First-principles data

Compound, Space group, Case, lab value, Theory, Remark, Result
monoclinic magnesium tungstate, -, "+1.12% shear, axes [100] and [010]", "unstrained MgWO4 (wolframite, monoclinic, P2/c): band gap = 4.06 eV", HSEsol, -, theoretical lowest direct bandgap 4.868 eV
Cu3NiZr4, "P4/mmm, tetragonal", -, -, GGA-PBEsol, -, frequency of the lowest Γ-point optical mode (negative values denote imaginary frequencies) 46.46 cm⁻¹
Nb8AsP7, Cmm2, +0.8% biaxial strain in the (010) plane, -, MACE-MPA-0 (machine-learned potential), -, frequency of the lowest Γ-point optical mode (negative values denote imaginary frequencies) 80.94 cm⁻¹
Al5Co, "Pmmm, orthorhombic", -, -, GGA-PBEsol, -, DOS within ~0.2 eV of EF 0.449 states/eV per atom; Voigt–Reuss–Hill shear modulus 45.26 GPa; Hill Young's modulus EH 119.5 GPa; Poisson's ratio from the Hill-averaged bulk and shear moduli 0.320; vL (polycrystal) 6.763 km/s; transverse acoustic velocity vT in polycrystalline form 3.478 km/s
RbCsTe, "F-43m, cubic", -, -, GGA-PBEsol, -, formation energy per atom -1.01 eV atom⁻¹
PbSrLi2P2, "P-3m1, trigonal", -, -, GGA-PBEsol, -, optical constant k at λ = 193 nm 1.890
W4Ag, I4/mmm, -, -, LDA, doubtful: it includes the strain energy of another functional's geometry, formation energy per atom 0.46 eV atom⁻¹
CsLuO2, P63/mmc, on the lattice of RbLuO2, -, GGA-PBEsol, -, frequency of the lowest Γ-point optical mode (negative values denote imaginary frequencies) 43.85 cm⁻¹; one-third of the trace of the high-frequency dielectric tensor 4.518; zero-frequency electronic refractive index (directional average) 2.126; double refraction (ne − no) -0.060
Nb2VAu9, P-3m1, -, -, GGA-PBEsol, -, spin polarisation of the electronic states near the Fermi level 15.25 %; largest atomic spin magnetic moment 2.706 μ_B
La2Ba2AsP, "Imma, orthorhombic", -, -, PET-OMAD-S (machine-learned potential), -, volume 31.0 Å³/atom
Ni4N, Pm-3m, -0.8% biaxial strain in the (001) plane, -, optB86b-vdW+SOC, -, DOS within ~0.2 eV of EF 1.593 states/eV per atom; largest atomic spin magnetic moment 0.609 μ_B; largest orbital moment magnitude on any atom 0.090 μ_B
NiRhHg4, "I4/mmm, tetragonal", -, -, HSE, -, theoretical band gap 0.00 eV
SnGe6Si, "P3m1, trigonal", -, -, r²SCAN, -, volume 23.9 Å³/atom
In2SiGeO7, "Imma, orthorhombic", -, -, r²SCAN, -, conduction-band effective mass 0.27 m_e
InAuCa2, "P4/mmm, tetragonal", -, -, r²SCAN, -, volume 25.9 Å³/atom
GaSbNAs, "Pmn2_1, orthorhombic", -, -, HSE, -, formation energy per atom 0.27 eV atom⁻¹
Y4GeO8, "C2/m, monoclinic", -, -, LDA, -, conduction-band effective mass 0.58 m_e
Al2ZnAu2La, "P-3m1, trigonal", constrained to the LaAu2ZnGa2 lattice, -, HSE, -, DOS within ~0.2 eV of EF 0.404 states/eV per atom
Pt3Zn, I4/mmm, -, -, r²SCAN, -, DOS within ~0.2 eV of EF 1.102 states/eV per atom; average Fermi velocity 2.700 10⁵ m/s
Ti2TaCu3, P2/m, -, -, r²SCAN, -, volume 14.3 Å³/atom
ScHfRhZn, P4mm, -, -, r²SCAN, -, volume 17.6 Å³/atom
In2Ni4Au2BC, "I4/mmm, tetragonal", -, -, SevenNet-l3i5 (machine-learned potential), -, frequency of the lowest Γ-point optical mode (negative values denote imaginary frequencies) -223.4 cm⁻¹
Ti3FeRh2, P4/mmm, on the lattice of Zr3FeRh2, -, PET-OMat-S (machine-learned potential), -, frequency of the lowest Γ-point optical mode (negative values denote imaginary frequencies) 55.08 cm⁻¹
Cu2GeS2Te, "Cm, monoclinic", -, -, r2SCAN+SOC, -, volume 20.9 Å³/atom